Calculated properties

Calculations on InAlW2O8 in Cm with PBEsol yield a bulk modulus B of 222 GPa. With rVV10, we obtain for ZrS2 in P63mc a lowest zone-centre optic mode frequency (negative when imaginary) of 22.90 cm^-1. With rVV10, we obtain for BiSbS2Te in Cm an average distance d_avg from Bi to the 6 nearest atoms of 2.974 angstrom and an average distance d_avg from Sb to the 6 nearest atoms of 2.933 angstrom. With LDA, we obtain for CsRbHCl in R3m a bulk modulus B of 15 GPa. With PBEsol, we obtain for NbHf3C4 in Pm-3m a near-Fermi-level density of states (DOS, window half-width ≈ 0.2 eV) of 0.204 states/eV per atom, an arithmetic mean of the Voigt and Reuss shear moduli of 199.7 GPa, an E_VRH of 479.8 GPa, an elastic stiffness coefficient c11 of 571.4 GPa, an elastic stiffness coefficient c12 of 115.6 GPa and an elastic stiffness coefficient c44 of 182.8 GPa. Calculations on GeSi5 in P3m1 with PBEsol yield an elastic stiffness coefficient c13 of 40.99 GPa, an elastic stiffness coefficient c33 of 186.8 GPa, an elastic stiffness coefficient c44 of 54.57 GPa, a Poisson's ratio νH in the Hill approximation of 0.225, an empirical-model Hv of 9.121 GPa and an isotropic aggregate VP of 7.685 km/s. Calculations on Zr3B4 in Immm (fixed Ti3B4 cell) with PBEsol yield a bulk resistivity at room temperature of 11.0 uOhm cm. With r²SCAN, we obtain for WCu3 in P63/mmc (on the lattice of WIr3) a bulk resistivity at room temperature of 81.3 uOhm cm. With LDA, we obtain for Y2Si3N6 in C2/m (remark: doubtful: it includes the strain energy of another functional's geometry) a formation energy from the elements of -1.37 eV atom⁻¹. Calculations on SnGe4Si7 in P3m1 with PBEsol yield an elastic stiffness coefficient c44 of 43.91 GPa, a Poisson's ratio νH in the Hill approximation of 0.256, an empirical-model Hv of 6.885 GPa, an isotropic aggregate VP of 6.026 km/s, a transverse acoustic velocity vT in polycrystalline form of 3.451 km/s and a Debye temperature from elastic constants of 408.0 K. Calculations on Ca2FeH6 in Fm-3m with PBEsol yield an effective mass of electrons of 0.97 m₀. With G0W0+BSE, we obtain for HfBa2O4 in I4/mmm a refractive index at 589 nm including excitonic effects of 2.104. In experiments on unstrained AlP (F-43m), the band gap is 2.45 eV (300 K). Calculations on B3 AlP ((111)-plane biaxial strain: -2.4%, cell clamped out of plane) with r²SCANh yield a computed electronic band gap of 2.22 eV. With WC, we obtain for Mo3Al5 in Cmmm a computed electronic band gap of 0.00 eV. With PET-OMAD-S+D3(BJ) (machine-learned potential), we obtain for Pb3SnIr2 in Pn-3m (+1.5% shear deformation between [001] and [110]) (remark: without LO-TO splitting) an ω_max(Γ) of 152 cm^-1. With HSE12, we obtain for PtMgSrGe2 in I-4m2 (biaxially strained by +1.5% in the (001) plane) (remark: without LO-TO splitting) an ω_max(Γ) of 283 cm^-1. With r²SCAN+D3(BJ), we obtain for Ga4Te5Se in Cm a maximum zone-centre vibrational frequency of the computational cell of 254.2 cm^-1. With LDA, we obtain for TaRu2 in P-6m2 a formation energy from the elements of 0.05 eV atom⁻¹. With PBEsol, we obtain for Al5P4Sb in Imm2 (fixed Ga5P4Sb cell) a lowest zone-centre optic mode frequency (negative when imaginary) of 62.88 cm^-1. With DD-RSH-CAM, we obtain for GaCu2ScO4 in P-3m1 (at 12 gigapascals) a computed smallest direct gap of 4.685 eV. Calculations on NbHfZrN3 in P3m1 with MACE-MPA-0 (machine-learned potential) yield an elastic stiffness coefficient c44 of 150.3 GPa, a Poisson's ratio νH in the Hill approximation of 0.318, an isotropic aggregate VP of 6.665 km/s, a transverse acoustic velocity vT in polycrystalline form of 3.445 km/s and a Debye temperature from elastic constants of 506.7 K. Calculations on Sr2ZnO2ClBr in I4mm with DD-PBE0 yield a computed electronic band gap of 4.23 eV. With PET-OMat-S (machine-learned potential), we obtain for Au2NbZr5 in P-4m2 a lowest zone-centre optic mode frequency (negative when imaginary) of 81.49 cm^-1. Calculations on Mn4Ce4Si3Ge in I4mm with PET-OMat-S (machine-learned potential) yield a bulk modulus B of 77 GPa. Calculations on Ag4BrCl3 in Amm2 with PBEsol yield a formation energy from the elements of -0.38 eV atom⁻¹. Calculations on Au8SF6 in R-3 with PBEsol yield a formation energy from the elements of -0.37 eV atom⁻¹. Calculations on AlRuTa in Cmcm with AM05 yield a near-Fermi-level density of states (DOS, window half-width ≈ 0.2 eV) of 0.406 states/eV per atom. With revPBE0, we obtain for CoNbO3 in R-3 a computed electronic band gap of 2.41 eV. With PBEsol, we obtain for Pt2La2SbP in P3m1 (remark: without LO-TO splitting) an ω_max(Γ) of 222 cm^-1. Calculations on TaKF6 in Fm-3m with EV93 (remark: doubtful) yield an effective mass of electrons of 7.19 m₀. With r²SCAN, we obtain for wurtzite BeTe in P63mc (at 2 gigapascals) a volume per atom of 22.0 Å³/atom. Experimentally, Ta2MgO6 (P42/mnm) has a refractive index of 2.07 (in the basal plane, direct focusing in a polarizing microscope). Calculations on Ta2MgO6 in C2/m with PBEsol yield a lowest zone-centre optic mode frequency (negative when imaginary) of -93.80 cm^-1, an average high-frequency dielectric constant of 4.162 and a long-wavelength refractive index n∞ averaged over polarisation directions of 2.040.